Calculated properties

formula	symmetry	method	n_∞	electronic dielectric constant	refractive index at a wavelength of 589 nm	long-wavelength refractive-index anisotropy	Δn(589 nm)	V-number	lab value
C11H13N2O5PZn	P2_1	r2SCAN+rVV10 shifted to the HSE06 gap	1.73	2.99	1.77	0.155	0.184	24	-
C16H15FN2O4	P-1	r2SCAN+rVV10 shifted to the HSE06 gap	1.69	2.84	1.72	0.174	0.210	24	-
cotunnite-type manganese(II) fluoride	-	r2SCAN+U shifted to the HSE06 gap	1.59	2.52	1.60	0.005	0.005	73	MnF2 (P42/mnm): refractive index 1.4 (single crystal, at 6000 nm), size of the birefringence 0.029 (at 632 nm); MnF2 (rutile, P42/mnm): electronic permittivity 2.25 (single crystal, along c, infrared reflectivity)
BaCrP2O7	P-1	r2SCAN+U shifted to the HSE06 gap	1.67	2.77	1.68	0.019	0.020	75	-